Simulation summary

| formula | space group | experiment | functional | remark | result |
|---|---|---|---|---|---|
| monoclinic Y<sub>4</sub>O<sub>4</sub>I<sub>3</sub>Br | Cm, monoclinic | - | BEEF-vdW | - | volume 27 Å³/atom |
| tetragonal K<sub>2</sub>GeF<sub>2</sub>Cl<sub>4</sub> | I4/mmm, tetragonal | - | DFT (LDA) | doubtful: it includes the strain energy of another functional's geometry | formation energy -2.0 eV/atom |
| monoclinic PbMg<sub>2</sub>ZnSe<sub>4</sub> | Pm, monoclinic | - | DFT-r2SCAN | - | formation energy -1.0 eV/atom |
| triclinic LaYO<sub>4</sub> | P1, triclinic | - | DFT-r2SCAN | - | formation energy -3.1 eV/atom |
| tetragonal Zn<sub>8</sub>SeTe<sub>7</sub> | P-4m2, tetragonal | - | BLYP+D3(BJ) | - | hole mass (harmonic mean over directions) 0.199 m_e |
| Zr6NiGa2 | P-62m | - | HSE12 | - | calculated band gap 0.0 eV |
| 3R-NbSe<sub>2</sub> | R3m, rhombohedral | volume = 21.62 Å³/atom (diffraction) | vdW-DF2 | - | volume 25 Å³/atom |
| cubic Au<sub>2</sub>TiAl | Fm-3m, cubic | - | EAM (force field) | - | volume 18 Å³/atom |